DFT results

[PBEsol] LaCuP2 (#119): lowest optical phonon at the zone centre (negative if imaginary) = 92.65 cm⁻¹
[r²SCAN] GaInSSe (#160): energy of formation = -0.47 eV/atom
[MACE-MPA-0 (machine-learned potential)] GeSi3 (Pmmn), -1.5% biaxial strain in the (001) plane: volume = 20.7 Å³/atom
[HSE06] strontium yttrium niobate (Sr2YNbO6) (#12): volume = 14.0 Å³/atom; vs observed: Sr2YNbO6 (P21/c): volume = 14.05 Å³/atom (293 K, diffraction)
[HISS+SOC] La3Y3Zn3AlTl2 (#44): volume = 26.7 Å³/atom
[PET-OMat-S (machine-learned potential)] CaYCu2Ge2 (P-3m1): elastic constant C44 = 41.80 GPa, Poisson's ratio (Hill average) = 0.251, longitudinal speed of sound in a polycrystal = 4.601 km/s, transverse speed of sound in a polycrystal = 2.653 km/s, elastic Debye temperature = 324.0 K
[r²SCAN] SrAg2Zn (#160): phonon-limited resistivity at 300 K = 15.3 μΩ cm
[r²SCAN] Pb4GeSe3Te2 (#160) (remark: without LO-TO splitting): top optical phonon = 152 cm-1
[PBEsol] CaYC4 (#65), +2% [001] uniaxial strain: volume = 14.3 Å³/atom
[PBEsol+D3] GaSeH (P1) (remark: without LO-TO splitting): top optical phonon = 3514 cm-1
[PBEsol] Cu2CdSiS4 (#121) (remark: doubtful): mean electronic relative permittivity = 7.871, long-wavelength refractive index (mean over directions) = 2.806
[r²SCAN] molybdenum dinitride (MoN2) (#194), +2.4% [11-20] uniaxial strain: lattice constant a = 2.917 Å, lattice constant c = 7.700 Å, density = 7.145 g/cm³, mean distance to the nearest neighbour = 1.615 Å, shortest distance from N to its first shell of neighbours = 1.382 Å, longest distance from N to its first shell of neighbours = 1.382 Å
[r2SCAN+rVV10] LuScTi4Co6 (#139): net moment = 0.35 μB/atom
[LDA] Ba2As (#139): volume = 34.3 Å³/atom; vs observed: volume = 38.07 Å³/atom (diffraction)
[r²SCAN] FePO (#14): density = 5.198 g/cm³, mean distance to the nearest neighbour = 1.801 Å, lattice constant a = 5.179 Å, lattice constant b = 5.076 Å, lattice constant c = 5.123 Å, β of the conventional cell = 102.7 °
[SevenNet-0 (machine-learned potential)] Hf2GeAs3 (#115): shear modulus (Hill average) = 28.44 GPa, Young's modulus (Hill average) = 79.05 GPa, elastic constant C11 = 178.5 GPa, elastic constant C12 = 116.7 GPa, elastic constant C13 = 83.95 GPa, elastic constant C33 = 158.2 GPa